How well do first-principles methods describe TaPt2 (Cmcm)?

### Volume
| source | value | notes |
|---|---|---|
| optB88-vdW | 16.42 Å³/atom | calculated |
| AM05 | 15.74 Å³/atom | calculated |
| r2SCAN meta-GGA | 16.11 Å³/atom | calculated |
| OFR2 | 15.94 Å³/atom | calculated |
| SevenNet-0 (machine-learned potential) | 16.52 Å³/atom | calculated |
| HSE06 hybrid DFT | 16.02 Å³/atom | calculated |
| r²SCAN+rVV10 | 15.95 Å³/atom | calculated |
| DFT (PBE) | 16.42 Å³/atom | calculated |
| MS-B86bl | 15.85 Å³/atom | calculated |
| MACE-MPA-0 (machine-learned potential) | 16.33 Å³/atom | calculated |
| revTPSS | 15.82 Å³/atom | calculated |
| DFT-LDA | 15.65 Å³/atom | calculated |
| optPBE-vdW | 16.62 Å³/atom | calculated |
| DFT (PBEsol) | 15.85 Å³/atom | calculated |
| lab | 15.90 Å³/atom | diffraction |